Computed values

SnPbSi2P2As2 (Cm) by PET-MAD-S 1.6 (machine-learned potential) (remark: doubtful: it relaxed to a cell whose proportions differ from the given one's by over 8%) => K0 61 GPa
rock-salt lanthanum phosphide (Fm-3m), biaxially strained by +1.2% in the (001) plane by RPBE => atomic volume 29 A^3/atom; vs expt.: unstrained LaP (Fm-3m): volume = 27.18 Å³/atom (diffraction)
HfTiIr2Si4 (Pm), -3% uniaxial strain along [010], other dimensions held by PET-MAD-S 1.6 (machine-learned potential) => strain energy per atom 6.324 meV atom⁻¹, stress along the uniaxial loading direction (positive for tension) -4.927 GPa
A7 antimony, +1% [11-20] uniaxial strain by PBE => strain energy per atom 0.627 meV atom⁻¹, stress along the uniaxial loading direction (positive for tension) 0.612 GPa
A15 Nb3Ge (Pm-3n) by LDA => atomic volume 16 A^3/atom; vs expt.: volume = 17.25 Å³/atom (diffraction)
Ta2SiGe (Pmm2), +1.5% axial strain along [010] at fixed cross-section by PET-OMAD-S (machine-learned potential) => frequency of the lowest Γ-point optical mode (negative values denote imaginary frequencies) 121.6 cm⁻¹
NbW6 (Fmmm), +1% [001] uniaxial strain by GFN1-xTB (tight binding) => strain energy per atom 2.076 meV atom⁻¹, stress along the uniaxial loading direction (positive for tension) 3.635 GPa
zirconium disulfide (P63/mmc) by r2SCAN (remark: doubtful) => DOS near EF (about ±0.2 eV) 0.080 states/eV per atom
GaAl3Sb2As2 (Pm), +1% [010] uniaxial strain by PET-OMat-S (machine-learned potential) => frequency of the lowest Γ-point optical mode (negative values denote imaginary frequencies) 53.06 cm⁻¹
titanium dioxide-II by PBE (remark: doubtful) => effective mass of electrons 2.00 m0; vs expt.: TiO2 (anatase, I41/amd): electron mass = 1 m_e (approximate)
3R-WS2 (R3m), +1.2% shear strain between [1-100] and [0001] by GW (G0W0 from PBEsol) => computed bandgap energy 1.4 eV; vs expt.: unstrained WS2 (3R, R3m): optical gap = 2.07 eV
BiMn6CoO12 (P1) by r2SCAN => maximum site-projected spin moment 3.900 μB